Calculated properties

We ran HISS on PdTeSe in P3m1 and found that its cell volume per atom is 21.9 Å^3/atom. When HgNiBa₂ in R3m is calculated with PET-OMat-S (machine-learned potential), the cell volume per atom is 39.0 Å^3/atom. When CoFe₂Ge in P4/mmm (+1% biaxial strain in the (100) plane) is calculated with HISS, the cell volume per atom is 13.6 Å^3/atom. When Pd2Zn3 in R-3m is calculated with PET-MAD-S 1.6 (machine-learned potential), the cell volume per atom is 14.1 Å^3/atom. When orthorhombic SiS2 in Ibam is calculated with optPBE-vdW, the cell volume per atom is 25.5 Å^3/atom. In the lab, it shows a volume of 24.65 Å³/atom (diffraction). When Ca₄PAsBr₂ in P2/m is calculated with DFT-r2SCAN, the cell volume per atom is 27.7 Å^3/atom. When layered LiRhO2 in R-3m is calculated with DFT (LDA), the cell volume per atom is 9.1 Å^3/atom. We ran SevenNet-0 (machine-learned potential) on HfZr4Au in P4/mmm (remark: doubtful: it relaxed to a cell whose proportions differ from the given one's by over 8%) and found that its cell volume per atom is 22.0 Å^3/atom. When InHg₂CuTe₄ in Cm is calculated with N12, the cell volume per atom is 32.6 Å^3/atom. We ran r²SCAN+SOC on GaHf₂C in R3̄m and found that its cell volume per atom is 16.1 Å^3/atom. When Ni₃Ba₂ in P3̄m1 is calculated with DFT-PBEsol, the cell volume per atom is 26.7 Å^3/atom. When PtMn₃P in P4̄m2 is calculated with SevenNet-0 (machine-learned potential) (remark: doubtful: it relaxed to a cell whose proportions differ from the given one's by over 8%), the cell volume per atom is 15.4 Å^3/atom. When TiSrGe in P4/nmm is calculated with SevenNet-0 (machine-learned potential) (remark: doubtful: it relaxed to a cell whose proportions differ from the given one's by over 8%), the cell volume per atom is 29.4 Å^3/atom. When orthorhombic stannous sulfide in Pnma (at 1 GPa) is calculated with DFT-PBEsol, the cell volume per atom is 22.9 Å^3/atom. When SnS (Pnma) at ambient pressure is measured, the volume is 24.31 Å³/atom (diffraction). We ran DFT-PBEsol on CsRbMg2Sb2 in P4mm and found that its cell volume per atom is 34.4 Å^3/atom. We ran DFT-HSE06 on CoSn-type InNi and found that its cell volume per atom is 17.1 Å^3/atom.